First-principles data

Within DFT (r2SCAN), gadolinium oxide bromide (#129) is found to have a largest single-site spin moment (m_max) of 6.800 μB.

dirubidium manganese tetrafluoride (#139) was studied in DFT (LDA), where its largest single-site spin moment (m_max) equals 4.751 μB.

Within hybrid DFT (HSE06), Rb₄IrO₄ (#12) is found to have a largest single-site spin moment (m_max) of 1.433 μB.

Within DFT (r2SCAN), rhombohedral bismuth iron oxide (#161) is found to have a largest single-site spin moment (m_max) of 3.881 μB. Experimentally, it has an ordered moment of 3.7 μB (perovskite, for Fe, neutron diffraction).

rubidium hexafluoroiridate(V) (#166) (fixed KIrF₆ cell) was studied in LAK, where its largest single-site spin moment (m_max) equals 1.401 μB.

NiWO4 (P2/c) (+2% biaxial strain in the (001) plane, other dimensions held) was studied in PBEsol+U (remark: not the ground state), where its largest single-site spin moment (m_max) equals 1.784 μB. In the lab, unstrained NiWO4 (P2/c) shows an ordered moment of 2.25 μB (single crystal, for Ni, single-crystal neutron diffraction).

magnetite (Fe3O4) (Fd-3m) (at 10 GPa) was studied in hybrid DFT (HSE06) (remark: doubtful: the run may have ended in a false, metastable or unconverged electronic or spin state), where its largest single-site spin moment (m_max) equals 3.998 μB. Experimentally, Fe3O4 (Fd-3m) at ambient pressure has an ordered moment of 3.7 μB (powder, for Fe, 298 K, B (octahedral) site, room temperature uncertain).

Within hybrid DFT (HSE06), ilmenite-type sodium manganese trichloride (+1.5% (112̄0) biaxial strain) is found to have a largest single-site spin moment (m_max) of 4.628 μB, a strain energy of 1.457 meV/atom and a mean in-plane stress σ∥ (positive = tensile) of 0.639 GPa.

AgMnInSe₃ (#1) was studied in hybrid DFT (HSE06), where its largest single-site spin moment (m_max) equals 4.517 μB.

Within DFT (LDA), FrOsF₆ (#166) (+2% (101̄0) biaxial strain) is found to have a largest single-site spin moment (m_max) of 2.119 μB.

CuMn₂As₂O₈ (#2) (fixed CuZn₂As₂O₈ cell) was studied in LDA+U (remark: doubtful), where its largest single-site spin moment (m_max) equals 4.474 μB.

SrCoS₂O₈ (#12) (fixed BaCoS₂O₈ cell) was studied in MGGAC, where its largest single-site spin moment (m_max) equals 2.801 μB.

MgMnC₂O₆ (#148) (-1.5% (101̄0) biaxial strain) was studied in M08-SO, where its largest single-site spin moment (m_max) equals 4.594 μB.

Within hybrid DFT (HSE06), CaVO₂ (#166) (remark: not the ground state) is found to have a largest single-site spin moment (m_max) of 2.426 μB.

LiFeZrSnO6 (R3) was studied in WC (remark: not the ground state), where its largest single-site spin moment (m_max) equals 3.790 μB.

manganese(II) carbodiimide (#166) was studied in WC, where its largest single-site spin moment (m_max) equals 4.417 μB.

iron monoxide (#36) (fixed MnO cell) was studied in OFR2, where its largest single-site spin moment (m_max) equals 3.247 μB. Experimentally, FeO (Fm-3m) has an ordered moment of 4.03 μB (for Fe, for the composition Fe₀.₉₉O, at 8 K, by neutron diffraction, on a powder).

Within LAK, Ba₂CrSbSO₅ (#107) is found to have a largest single-site spin moment (m_max) of 2.841 μB.

Ba₂V₃O₉ (#4) (+1% (001) biaxial strain) was studied in BEEF-vdW, where its largest single-site spin moment (m_max) equals 0.937 μB.

VMoSe₄ (#187) was studied in r2SCAN+rVV10, where its largest single-site spin moment (m_max) equals 1.095 μB.

Within hybrid DFT (HSE06), Cs₂LiMoF₆ (#225) is found to have a largest single-site spin moment (m_max) of 2.012 μB.

Cu2MnSiSe4 (I-42m) (+0.8% biaxial strain in the (001) plane) was studied in M06-SX, where its largest single-site spin moment (m_max) equals 4.556 μB.

Within SCAN, cubic double perovskite Sr₂MnTeO₆ (remark: not the ground state) is found to have a largest single-site spin moment (m_max) of 2.026 μB.

Fe₂As₂O₇ (#12) was studied in HSE12s (remark: doubtful: it relaxed to a cell whose proportions differ from the given one's by over 8%), where its largest single-site spin moment (m_max) equals 3.668 μB.

K₂MnH₅ (#123) was studied in hybrid DFT (HSE06) (remark: not the ground state), where its largest single-site spin moment (m_max) equals 3.053 μB.

RuBr3 (C2/m) was studied in rVV10, where its largest single-site spin moment (m_max) equals 0.749 μB. In experiments on RuBr3 (BiI3-type honeycomb, R-3), the ordered moment is 0.74 μB (for Ru, 3 K, neutron powder diffraction).

Ca₂MnTeO₆ (#225) was studied in SCAN (remark: not the ground state), where its largest single-site spin moment (m_max) equals 1.995 μB.

Within DFT-PBEsol, HfMnCuRh (#216) is found to have a largest single-site spin moment (m_max) of 3.694 μB.

nickel phosphorus triselenide (#12) (+3.6% biaxial strain in (001), no Poisson relaxation) was studied in DFT (r2SCAN) (remark: not the ground state), where its largest single-site spin moment (m_max) equals 1.395 μB.

Within hybrid DFT (HSE06), LaCeTiAlO6 (R3) is found to have a largest single-site spin moment (m_max) of 0.991 μB.

Within r2SCAN+SOC, ErCoAg (#74) is found to have a largest single-site spin moment (m_max) of 2.610 μB and a maximum magnitude of the site-projected orbital moment of 1.043 μB.

ZrCuSiAs-type CeCuOSe (fixed CeCuOTe cell) was studied in hybrid DFT (HSE06), where its largest single-site spin moment (m_max) equals 0.936 μB.